CaPt2Zr (P4/mmm) | PBEsol | G_Hill 39.33 GPa | Hill Young's modulus EH 104.7 GPa | C11 154.6 GPa | C12 95.65 GPa | C13 68.84 GPa | C33 152.4 GPa
CsErTe2 (R-3m) | PBEsol+SOC (remark: not the ground state) | maximum spin magnetic moment on a single atom 2.456 Bohr magnetons
InAl5As3P3 (P3m1) | PET-OMAD-S (machine-learned potential) | formation energy -0.43 eV/atom
alpha-NSe, under 1 GPa pressure | r²SCAN+D3(BJ) | longest N bond length in the first coordination shell 1.792 Å | volume strain εV -5.727 %
K2O6TeTi (Fm-3m) | r²SCAN+D3(BJ) | calculated smallest valence-to-conduction band gap at the same k-point 2.085 eV
CdHg2S4Zn (Amm2) | PBEsol (remark: doubtful: the gap is so narrow that the bands may be inverted) | harmonic average of the effective mass of holes over crystal directions 0.118 m_0
Bi6CaPt5 (R32) | r2SCAN | electronic density of states near the Fermi level (within about 0.4 eV) 0.441 states/eV per atom | highest Γ-point phonon frequency of the simulation cell 162.6 cm-1
IrRh2S6Te3 (C2/m) | LDA (remark: doubtful: it includes the strain energy of another functional's geometry) | formation energy -0.51 eV/atom
Sc3Pt2 (P-3m1) | rSCAN | calculated Eg 0.00 eV
antiperovskite Ca3OSn (Pm-3m), +1.5% (110) biaxial strain | optPBE-vdW (remark: without LO-TO splitting) | highest phonon wavenumber at q = 0 (without LO–TO splitting) 286 cm-1
CsNS3 (R3m) | PET-MAD-S 1.6 (machine-learned potential) | atomic volume 29.3 Å³/atom
HfIr4Ti3Y2 (C222), -1.6% axial strain in the [100] direction | PBEsol (remark: without LO-TO splitting) | highest phonon wavenumber at q = 0 (without LO–TO splitting) 334 cm-1
Ca2OS5 (C2) | r2SCAN | harmonic average of the effective mass of holes over crystal directions 0.738 m_0 | highest Γ-point phonon frequency of the simulation cell 662.7 cm-1
AlLaSe2 (P2_1/m) | LDA (remark: doubtful: it includes the strain energy of another functional's geometry) | formation energy -1.35 eV/atom
Mg6O7Zn (I4/mmm), +1.6% (110) biaxial strain | PBEsol (remark: without LO-TO splitting) | highest phonon wavenumber at q = 0 (without LO–TO splitting) 633 cm-1
Pb (Fm-3m) | LDA | atomic volume 29.2 Å³/atom [observed: volume 30.33 Å³/atom (diffraction)]
NbRu7 (Cmm2) | r2SCAN | electronic density of states near the Fermi level (within about 0.2 eV) 0.849 states/eV per atom
LiCu2VS4 (P-42m) | r2SCAN (remark: doubtful) | effective mass of electrons 2.99 m_0
RbClF2 (C2/m), on the lattice of CsClF2 | HSE06 | calculated Eg 5.51 eV
AlBN2 (Pm) | LDA | calculated Eg 1.49 eV
CuMgZr2 (P4mm) | PBEsol | θD from elastic constants 315.9 K
Ba2LuO3F (P4/nmm) | PBEsol | θD from elastic constants 303.5 K
MnRh4 (I4/m) | PET-OMat-S (machine-learned potential) (remark: not the ground state) | B0 156 GPa
AuBa2ClO2 (R-3m), +1% (11-20) biaxial strain | r2SCAN | minimum optical phonon frequency ω_min at the Γ point (imaginary modes negative) 41.42 cm-1 | ε∞ (isotropic average) 3.460 | polarization-averaged long-wavelength refractive index 1.860
ReV7 (I4/mmm) | HSE06 | formation energy -0.18 eV/atom
AlNb2Ti (P4_2/mmc) | PBEsol | atomic volume 16.7 Å³/atom
Hf2SSe5Sn (P3m1) | r²SCAN+rVV10 | formation energy -1.23 eV/atom
Be5Se2Te3 (I-4m2) | PET-OMAD-S (machine-learned potential) | formation energy -0.50 eV/atom
N8Ta5W3 (C2/m) | SG4 | formation energy -0.81 eV/atom
Pb4SSnTe4 (R-3m) | r2SCAN (remark: doubtful) | effective mass of electrons 0.15 m_0
Pd5Si4Ti (P4/mmm) | PBEsol+SOC | net spin moment 0.08 μB/atom
Ti6IrSb (Pm-3) | r²SCAN+SOC | electronic density of states near the Fermi level (within about 0.4 eV) 1.129 states/eV per atom | ΔE_mix vs. Pm-3n Ti3Ir and Pm-3n Ti3Sb 1.674 meV atom⁻¹